Simulation summary

DFT-LDA gives C15 TaV2 (Fd-3m) (+1% biaxial strain in the (001) plane) an atomic volume of 14.3 Å³ per atom. In the lab, unstrained TaV2 (Fd-3m) shows a volume of 15.29 Å³/atom (diffraction). PET-OMAD-S+D3(BJ) (machine-learned potential) gives cubic zinc telluride (uniaxially strained by +2% along [111]) an atomic volume of 27.3 Å³ per atom. In experiments on unstrained ZnTe (F-43m), the volume is 28.08 Å³/atom (diffraction). r²SCAN predicts that Ru₂Ge₃ (I4/mmm) has an atomic volume of 14.5 Å³ per atom. Measurements on Ru2Ge3 (Pbcn) find a volume of 14.68 Å³/atom (diffraction). r²SCAN predicts that TaMoC2 (P-3m1) has an atomic volume of 11.1 Å³ per atom.